{"compound": "cubic Cd3Ca", "space_group": "Pm-3m", "system": "in the CaIn3 lattice", "method": "mTASK", "density of states within about 0.2 eV of the Fermi level [states/eV per atom]": 0.454, "mean Fermi velocity [10⁵ m/s]": 9.857}
{"compound": "Mo", "space_group": "Im-3m", "system": "-1.6% biaxial strain in the (110) plane", "method": "PBEsol", "density of states within about 0.2 eV of the Fermi level [states/eV per atom]": 0.626, "mean Fermi velocity [10⁵ m/s]": 8.088, "Drude plasma energy (mean over directions) [eV]": 9.014, "resistivity times mean free path, ρλ (mean over directions) [10⁻¹⁶ Ω m²]": 5.720, "energy relative to the unstrained cell [meV/atom]": 12.77, "mean in-plane stress, positive in tension [GPa]": -8.400, "experiment": "Mo (Im-3m): product of resistivity and mean free path 6.2 10⁻¹⁶ Ω m² (film, 295 K, by Fuchs' model, Fuchs-Sondheimer fit of resistivity against thickness); unstrained Mo (Im-3m): plasma energy 7.2 eV (295 K, Drude fit)"}
{"compound": "monoclinic CrVNb4C2N4", "space_group": "Cm", "system": "+3% biaxial strain in (100), no Poisson relaxation", "method": "HSE06", "calculated band gap [eV]": 0.00}
{"compound": "YRu2P2", "space_group": "Fmmm", "method": "HSE06", "volume [Å³ per atom]": 15.3}
{"compound": "MoPt", "space_group": "Pmma", "system": "-0.8% biaxial strain in the (010) plane", "method": "SevenNet-l3i5 (machine-learned potential)", "remark": "without LO-TO splitting", "top optical phonon [cm⁻¹]": 196}
{"compound": "tetragonal LiAlI4 (lithium aluminum iodide)", "space_group": "I-4", "method": "r2SCAN", "hole mass (harmonic mean over directions) [m_e]": 1.415}
{"compound": "trigonal barium silicide", "space_group": "P-3m1", "method": "HSEsol", "remark": "without LO-TO splitting", "top optical phonon [cm⁻¹]": 424, "experiment": "BaSi2 (orthorhombic, Pnma): highest zone-centre phonon 486 cm⁻¹ (film, Raman microscopy)"}
{"compound": "ZrMn2", "space_group": "I4/mmm", "system": "on the lattice of VMn2", "method": "PET-OMat-S (machine-learned potential)", "remark": "without LO-TO splitting", "top optical phonon [cm⁻¹]": 349}